Calculated properties

[SevenNet-l3i5 (machine-learned potential)] Zn4SSeTe2 [P-4m2]: lowest optical phonon frequency at Γ (imaginary shown as negative) = 46.85 cm⁻¹
[r2SCAN] triclinic CuWO4, (001) plane strained biaxially by +2.4%: DOS near E_F (about ±0.4 eV) = 0.357 states/eV per atom, strain energy = 8.106 meV atom⁻¹, mean in-plane stress σ_∥ (positive = tensile) = 4.893 GPa
[PBEsol] KMgCuSe2 [P2/c]: average distance from the Se site to the atoms in its nearest-neighbour shell = 2.248 Å
[DD-r²SCANH+SOC] Zr2Pt2GaBi [I-42d], +2% biaxial strain in the (110) plane: theoretical smallest valence-to-conduction band gap at the same k-point = 1.019 eV
[r2SCAN] TaPd2Au [I4/mmm]: DOS near E_F (about ±0.2 eV) = 0.596 states/eV per atom, Fermi-surface average of v_F = 3.588 10⁵ m/s, Voigt–Reuss–Hill shear modulus = 77.30 GPa, E_VRH = 207.8 GPa, elastic constant C11 = 281.0 GPa, elastic constant C12 = 211.4 GPa
[PBEsol+DMFT] ZrV2C [Cmcm], (010) plane strained biaxially by -2.4%: theoretical energy gap = 0.00 eV
[r2SCAN] BaCu2O2 [I41/amd], +2% uniaxial strain along [001]: strain energy = 1.821 meV atom⁻¹, σ_uniaxial (tensile > 0) = 1.801 GPa
[PET-OMAD-S (machine-learned potential)] BaSrYNbO6 [I-4]: average volume per atom = 14.4 Å³ per atom
[r²SCAN+SOC] Ba3NiN2O [P4/mmm]: magnetic moment = 0.29 μB/atom
[HSE06] MgAg4P2 [P4_2/mnm] (remark: doubtful): DOS near E_F (about ±0.4 eV) = 0.070 states/eV per atom
[PBEsol] Ga4B3As7 [R3]: CBM effective mass = 0.31 mₑ
[PET-OMat-S (machine-learned potential)] Hf3Rh2PdAl3 [P-62m]: E_f = -0.82 eV/atom
[PBEsol] Fe5GaGe2 [I4/mmm]: DOS near E_F (about ±0.2 eV) = 0.559 states/eV per atom, spin polarization around the Fermi energy = 22.90 %, maximum site-projected spin moment = 2.379 μ_B, MCA energy (positive for easy-axis anisotropy) = -0.008 meV atom⁻¹, magnetocrystalline anisotropy constant K (K > 0 for an easy axis) = -0.118 MJ/m³, orbital moment of the most magnetic element = 0.008 μ_B
[r2SCAN] HfZr5Se6 [P-62m]: ρ = 6.783 g/cm^3, mean NN distance = 2.619 Å, cell length a = 6.663 Å, cell length c = 7.057 Å, mean bond length between the Se site and its 5 nearest neighbours = 2.689 Å
[MACE-MPA-0 (machine-learned potential)] Ba2BiNbO6 [C2/m]: compression modulus = 126 GPa
[LDA] CrIr4 [I4/m]: DOS near E_F (about ±0.2 eV) = 0.938 states/eV per atom
[r2SCAN] OsSe4 [C2/m]: average volume per atom = 22.0 Å³ per atom
[PBEsol+SOC] Ti2PtAl3 [R-3m]: DOS near E_F (about ±0.2 eV) = 0.924 states/eV per atom
[PBE0] In2GaAl2BAs6 [P1], Cm ordered phase, 50% dissimilar pairs: theoretical energy gap = 1.31 eV
[PBEsol] WIr2Co [I4/mmm], spins 90° spiral: DOS near E_F (about ±0.4 eV) = 0.914 states/eV per atom, maximum site-projected spin moment = 1.031 μ_B, relative energy vs. the run started with all spins parallel = 12.73 meV per Co atom
[BEEF-vdW] BiTeSe3 [P2_1/m], at 1 gigapascals: average volume per atom = 32.2 Å³ per atom
[N12] Ga2Al4P3As3 [Cm]: theoretical smallest valence-to-conduction band gap at the same k-point = 1.640 eV
[PBEsol] NiAs-type MgSe: compression modulus = 65 GPa [expt.: MgSe (Fm-3m): bulk modulus = 62.8 GPa (powder, energy-dispersive X-ray diffraction under pressure)]
[vdW-DF-C09] MnRu4Ge3 [I4/mmm]: DOS near E_F (about ±0.4 eV) = 0.470 states/eV per atom, maximum site-projected spin moment = 3.074 μ_B